| compound | space group | case | theory | remark | result | lab value |
|---|---|---|---|---|---|---|
| V4GaGe | P4/mmm | - | PBEsol | doubtful: two programs disagree under PBEsol | Im(ñ) at 589 nm 2.872 | - |
| Cu₅InZn₄ | P4/mmm | - | r2SCAN | - | E_form -0.06 eV/atom | - |
| Al₄NP₂Sb | P3m1 | - | PBEsol | - | D(E) averaged from about 0.2 eV below to about 0.2 eV above EF 0.147 states/eV per atom | - |
| Ag₄Cu₅ | I4/mmm | - | MACE-MPA-0 (machine-learned potential) | - | V/N 14.7 A^3/atom | - |
| AgAlSe₄Sn | I-4 | - | PBEsol+D3 | doubtful: it includes the strain energy of another functional's geometry | E_form -0.44 eV/atom | - |
| Co₁₄FePt | Amm2 | - | PET-OMat-S (machine-learned potential) | - | E_form -0.01 eV/atom | - |
| Bi₃Fe₃O₁₂PbTi | R3 | - | PBEsol+DMFT | - | max. long-lived d moment (PM state) 4.691 μ_B; maximum instantaneous local moment of a d shell 4.721 μ_B | - |
| InNiO₆Sc₂ | R3 | - | r2SCAN | - | D(E) averaged from about 0.2 eV below to about 0.2 eV above EF 0.336 states/eV per atom; degree of spin polarisation around EF 100 %; largest local spin magnetic moment μ_spin 0.994 μ_B | - |
| pyrite-type lead(IV) oxide | Pa-3 | - | r²SCAN+SOC | - | V/N 12.8 A^3/atom | PbO2 (P42/mnm): volume = 13.87 Å³/atom (diffraction) |
| AgNi₄Se₈ | F-43m | - | HLE17 | - | D(E) averaged from about 0.4 eV below to about 0.4 eV above EF 0.630 states/eV per atom | - |
| Cs₄N₈Nb₃Ta | P-4 | - | HSE06 | - | computed smallest valence-to-conduction band gap at the same k-point 2.813 eV | - |
| Nb₁₁Ti | Cmmm | -2% strain applied along the [100] axis | r2SCAN | - | ⟨ε⊥⟩ 0.907 % | - |
| GaNi₉Sc₂ | P4/mmm | (001) in-plane biaxial strain of +1.2% | HSEsol | - | D(E) averaged from about 0.4 eV below to about 0.4 eV above EF 0.237 states/eV per atom; degree of spin polarisation around EF -38.10 %; largest local spin magnetic moment μ_spin 0.657 μ_B | - |
| Cd₂GeSe₄ | Ama2 | - | PBEsol | doubtful: it relaxed to a cell whose proportions differ from the given one's by over 8% | E_form -0.33 eV/atom | - |
| Rh₃Te₄ | C2/m | - | PET-OMat-S (machine-learned potential) | - | V/N 22.5 A^3/atom | - |
| Pd₅TeY | P4/mmm | - | r2SCAN | - | spectral reflectance at 589 nm 57.61 %; real part of the complex refractive index at 589 nm 2.910; Im(ñ) at 589 nm 3.488; real part of the complex refractive index at 193 nm 1.380; Im(ñ) at 193 nm 1.804 | - |
| CuS₂Sr | P4/mmm | - | r2SCAN | - | D(E) averaged from about 0.2 eV below to about 0.2 eV above EF 0.277 states/eV per atom; average Fermi velocity 6.763 10⁵ m/s | - |
| As₄BeGeMgPb | C2 | cell parameters taken from MgBeSnPbAs₄ | rev-vdW-DF2 | - | computed energy gap 0.00 eV | - |
| Al₅Ni₄Ti | P4/mmm | (001) in-plane biaxial strain of +1% | PBEsol | - | V/N 12.6 A^3/atom | - |
| Ba2ZnPBi | Cmc21 | - | PET-OMat-S (machine-learned potential) | - | Voigt–Reuss–Hill shear modulus 17.66 GPa; Hill-averaged Young's modulus 44.78 GPa; polycrystalline Poisson's ratio ν (Hill average) 0.268; polycrystalline longitudinal elastic wave velocity vl 3.127 km/s; transverse wave speed cT in a polycrystalline solid 1.760 km/s; θD from the mean sound velocity 180.3 K | - |
| Co₈Pt | I4/mmm | - | HSE06 | - | computed energy gap 0.00 eV | - |
| CaPb₄Se₅ | I4/m | cell parameters taken from CaPb₄S₅ | HSE06 | - | avg. NN distance rNN 2.920 angstrom; average of the 6 shortest interatomic distances from the Se site 2.963 angstrom | - |
| BaHfO₈Sb₂ | C2/m | (001) in-plane biaxial strain of +1.5% | r2SCAN | - | V/N 17.3 A^3/atom | - |
| N | C2/c | at 6 GPa | rev-vdW-DF2 | - | computed smallest valence-to-conduction band gap at the same k-point 6.437 eV | N2 (Pa-3): optical gap = 8.5 eV (film, 6 K, VUV absorption) |
| Ga₇InS₃Se₅ | P3m1 | (0001) in-plane biaxial strain of -1.5% | r²SCAN+D3(BJ) | - | electron band mass 0.59 m₀ | - |
| SrPbGe2O6 | Fm-3m | +0.75% uniaxial strain along [111] | vdW-DF3-opt2 | - | energy relative to the unstrained structure 0.615 meV/atom; applied uniaxial stress (σ > 0 for tension) 2.492 GPa | - |
| Ti3SiC | Pm-3m | - | SevenNet-l3i5 (machine-learned potential) | - | Voigt–Reuss–Hill shear modulus 73.00 GPa; Hill-averaged Young's modulus 189.6 GPa; C11 324.0 GPa; C12 73.02 GPa; C44 49.97 GPa; polycrystalline Poisson's ratio ν (Hill average) 0.298 | - |
| CeFSe | P6₃/mmc | - | r2SCAN | - | V/N 20.4 A^3/atom | - |
| Al₄MgRh₅ | P4/mmm | - | PBEsol | - | K0 187 GPa | - |
| Cu₂MoPt₃ | P4/mmm | (001) in-plane biaxial strain of +0.5% | r2SCAN | - | ε⊥ (normal to the (001) plane) -0.681 % | - |
| MoNb | Pm-3m | - | PET-OMat-S (machine-learned potential) | - | K0 211 GPa | - |
| Ba2Ru2O7 | Fd-3m | - | r2SCAN | - | E_form -1.72 eV/atom | - |